DFT results

When undoped PbS (Fm-3m) is measured, the band gap is 0.41 eV (powder, diffuse reflectance).
Q: What does DFT-PBE give for a neutral O interstitial defect in B1 PbS (32-atom supercell)?
A: The calculated widest gap near the Fermi level is 0.382 eV and the calculated gap between filled and empty levels is 0.382 eV.

Task: estimate the WC result for a neutral Ti-on-Mg antisite defect in a sheet of TiMgO3 (30-atom supercell).
Answer: calculated widest gap near the Fermi level 2.617 eV and calculated gap between filled and empty levels 0.000 eV

Task: estimate the HSE06@PBE result for a neutral Ge vacancy in HfGeO4 (C2/c) (24-atom cell).
Answer: calculated widest gap near the Fermi level 3.414 eV, calculated gap between filled and empty levels 2.106 eV, net spin moment of the cell 4 μB and largest spin moment on one atom 0.451 μB

Q: What does HSE06@PBE give for a neutral Zr vacancy in ZrHfO4 (P-4m2, tetragonal) (24-atom supercell)?
A: The calculated widest gap near the Fermi level is 2.903 eV, the calculated gap between filled and empty levels is 1.909 eV, the net spin moment of the cell is 4 μB and the largest spin moment on one atom is 0.435 μB.